Simulation summary

PBEsol run on Ag2PbSe2Te (Cmc21) finished: B_0 = 47 GPa
r2SCAN run on AuBa₄Zn (P4/mmm) finished: E_f = -0.34 eV/atom
DD-RSH-CAM run on indium(I) bromide (Cmcm), at the lattice parameters of InI finished: calculated electronic band gap = 2.75 eV [experiment: unstrained InBr (Cmcm): band gap 2.13 eV (single crystal, 2 K, wavelength-modulated absorption)]
HSE06 run on rock-salt calcium selenide (Fm-3m), +1.5% uniaxial strain parallel to [111] finished: calculated electronic band gap = 3.02 eV [experiment: unstrained CaSe (NaCl type, Fm-3m): band gap 3.85 eV (single crystal, 2 K, indirect, X conduction band to Gamma valence band)]
PBEsol run on ferroelectric LN, -1.2% uniaxial strain parallel to [0001] (remark: without LO-TO splitting) finished: highest optical phonon frequency at Γ = 879 cm^-1 [experiment: unstrained LiNbO3 (R-3): highest zone-centre phonon 738 cm⁻¹ (powder, Raman scattering)]
PBEsol run on CdMgP₄Sn₂ (I-4) finished: average electron effective mass = 0.09 mₑ
PBEsol run on AgAs₂CoPd₂ (P-4m2) (remark: doubtful: the cell is unstable against strain in DFT) finished: second-order elastic constant C11 = 162.5 GPa, second-order elastic constant C12 = 138.4 GPa, second-order elastic constant C13 = 123.1 GPa, second-order elastic constant C33 = 232.8 GPa, second-order elastic constant C44 = -99.03 GPa
optB88-vdW run on NbSbZr₂ (Ama2) (remark: doubtful: it includes the strain energy of another functional's geometry) finished: E_f = -0.31 eV/atom